[r2SCAN] rocksalt zinc(II) oxide (space group #225): volume = 9.7 Å³ per atom; vs expt.: ZnO (P63mc): volume 11.80 Å³/atom (diffraction)
[vdW-DF2] Pd3CuAgSb (space group Pmmm), 1 + 1 superlattice (remark: doubtful: it includes the strain energy of another functional's geometry): formation energy = 0.05 eV per atom
[EAM (force field)] AlTiW2Ta4 (space group #123), 1:1 superlattice (remark: doubtful: it relaxed to a cell whose proportions differ from the given one's by over 8%): elastic constant C44 = 91.24 GPa, Poisson's ratio (Hill average) = 0.329, longitudinal speed of sound in a polycrystal = 4.310 km/s, transverse speed of sound in a polycrystal = 2.177 km/s, elastic Debye temperature = 280.5 K
[r2SCAN] GaAlCu3NiHf2 (space group #156), 2:2 superlattice: formation energy = -0.42 eV per atom
[HSE06] Ti4CO2N (space group #123), 2:2 superlattice: calculated band gap = 0.00 eV
[r2SCAN] InZrHfMg (space group #51), 1:1 superlattice: density of states within about 0.4 eV of the Fermi level = 0.779 states/eV per atom
[DSH] LiBS2 (lithium metathioborate) (space group #122): onset of strong absorption (10 per μm) = 5.906 eV, reflectance at 589 nm = 15.24 %, refractive index at 589 nm = 2.280, extinction coefficient at 589 nm = 0.000, refractive index at 193 nm = 3.679, extinction coefficient at 193 nm = 0.628
[HSE06@PBE] ordered InSe0.5S0.5, nanosheet, parallel-stacked bilayer, S on top of In (remark: doubtful): ionization energy = 6.07 eV